| compound | symmetry | system | functional | result | measured |
|---|---|---|---|---|---|
| RbCdBr3 | P63mc | - | DFT-PBEsol | formation enthalpy -1.3 eV atom⁻¹ | RbCdBr3 (Pnma): formation enthalpy -727 kJ/mol, or -1.507 eV per atom (by solution calorimetry) |
| monoclinic Ni2PtFe3 | C2/m, no. 12 | - | revPBE | magnetization M 1.7 Bohr magnetons per atom | - |
| Ni | Fm-3m | - | PW91 | magnetization M 0.6 Bohr magnetons per atom | saturation moment per atom 0.61 μB (fcc, 298 K) |
| 4H-SiC | - | initial symmetry P63mc, configuration 1 | DFT-PBEsol | min. optical phonon freq. at Γ (imag. as negative) 188.6 cm-1; mean clamped-ion dielectric constant 7.180; directionally averaged long-wavelength refractive index 2.680; optical birefringence (extraordinary minus ordinary) 0.058 | electronic permittivity 6.78 (4H, along c), refractive index 2.6 (4H, 300 K, approximate, below the gap and above infrared absorption bands); SiC (4-layer polytype, P63mc): size of the birefringence 0.0543 (doped, at 584 nm, interference fringes in a prism) |
| cubic Sn3ZrC4 | P-43m, no. 215 | +1% uniaxial deformation along [001] | DFT (LDA) | effective mass of electrons 0.39 m_0 | - |
| monoclinic SnSi5C2Ge4 | Pm, no. 6 | (001) plane strained biaxially by -1% | PET-OMAD-S (machine-learned potential) | volume 17 Å3/atom | - |
| rock salt SrSe | - | - | PBE+D3 | volume 30 Å3/atom | volume 30.23 Å³/atom (diffraction) |
| Sc3PO7 | R3m | - | MACE-MPA-0 (machine-learned potential) | Hill shear modulus 34.02 GPa; Young's modulus (Voigt–Reuss–Hill average) 92.70 GPa; C11 137.2 GPa; C12 91.40 GPa; C13 94.42 GPa; C33 188.9 GPa | - |